Computed values

Crystal & Symmetry & System & Functional & Remark & Theoretical E$_g$ [eV] & measured \\
\hline
Mn4Pd8MgZnBi2 & C2/m & - & HSE06 & - & 0.0 & - \\
Ba1 Ge1 K2 S1 Se3 & P1 & - & r²SCANh & - & 3.0 & - \\
Mn3SnGe2 & P6/mmm & - & HSE06 & - & 0.0 & - \\
SbS2 & C2/m & +1.5% biaxial strain in the (001) plane & GW (G0W0@r²SCAN) & - & 1.5 & - \\
Mn5Si2Al & I4/mmm & - & PBEsol+SOC & - & 0.0 & - \\
Ca3 O1 Si1 & Pnma & ε$_{biax}$ = -0.5% in the (010) plane & HSE06 & - & 0.6 & unstrained Ca3 O1 Si1 (Pnma): band gap 0.87 eV (powder, diffuse reflectance) \\
Ag3 Cd1 & P6$_3$/mmc & - & MVS & - & 0.0 & - \\
As1 Ge1 P1 Sn1 Zn1 & P1 & (001)-plane biaxial strain: +2%, cell clamped out of plane & LDA & doubtful: the gap is so narrow that the bands may be crossed or inverted & 0.0 & - \\
As2 Au1 La1 Zn1 & P3m1 & - & LDA & - & 0.0 & - \\
Hg4 Se1 Te4 Zn1 & I$\bar{4}$m2 & - & r²SCANh & - & 0.3 & - \\
Be1 N2 Pb1 & I$\bar{4}$2d & - & HSE03 & - & 1.0 & - \\
Ag2 Be1 Ge1 O4 & I$\bar{4}$ & - & LDA & - & 0.5 & - \\
Br2 I1 Sn1 & C2/m & ε$_{biax}$ = -1% in the (001) plane & mBEEF & - & 2.3 & - \\
Cd1 Hg1 S4 Zn2 & C2 & - & PBEsol & - & 1.0 & - \\
Al3 Nb2 Ni1 & P6$_3$/mmc & ε$_{biax}$ = -1.2% in the (10$\bar{1}$0) plane & PBEsol & - & 0.0 & - \\
rock salt HgSe & - & initial space group I4/mmm & r2SCAN & - & 0.0 & HgSe (F-43m): band gap 0.0 eV (zero-gap material) \\
In2Ga3P4As & Cm & at 6 GPa & GW (G0W0@r²SCAN) & - & 1.9 & - \\
S5 Se2 Te1 Zr4 & P3m1 & - & HSEsol & - & 0.0 & - \\
C6 N6 Pt1 Rb2 & P$\bar{3}$1m & - & GW (G0W0@HSE06) & - & 9.8 & - \\
Cr1 Mo1 Sb4 & Cm & (001)-plane biaxial strain: +2.4%, cell clamped out of plane & HSE06 & - & 0.0 & - \\
C6H6N2OS2 & P21 & at 2 GPa & HSE06+D3(BJ) & - & 2.6 & - \\
TaGeW2Si2 & Amm2 & using the HfGeW2Si2 cell parameters & HSE06 & - & 0.0 & - \\
Ca1 Nb2 O8 Zr1 & I$\bar{4}$m2 & [110], [001] shear strain component = +3% & BLYP & - & 3.3 & - \\
Cs2 I6 Li1 V1 & P$\bar{3}$m1 & uniaxial [0001] strain of +3% & LAK & - & 0.0 & - \\
Mg1 S4 V2 & Imm2 & at 4 GPa & LDA & - & 0.2 & - \\
Cd1 Ga2 N2 O4 Zn3 & P1 & uniaxial [100] strain of -0.75% & HSE06 & - & 2.2 & - \\
K5BiO5 & C2/m & - & TASK & - & 1.8 & - \\
CrGaF6 & P-3 & - & r2SCAN & - & 2.6 & - \\
Ag2 Ba1 Se2 Si1 Te2 & Fmm2 & - & HSE06 & - & 1.3 & - \\
pyrite-type SnO2 & Pa-3 & +1.12% shear strain between [110] and [001] & HSE06 & - & 2.6 & unstrained SnO2 (rutile, P42/mnm): band gap 3.8 eV (powder, UV-vis-NIR diffuse reflectance) \\
Ag3 Cl1 I2 & Imm2 & - & PBEsol & - & 1.1 & - \\
Co1 Ni4 Pt1 W6 & Amm2 & cell parameters taken from Fe$_6$CoPtNi$_4$ & PBEsol+DMFT & - & 0.0 & - \\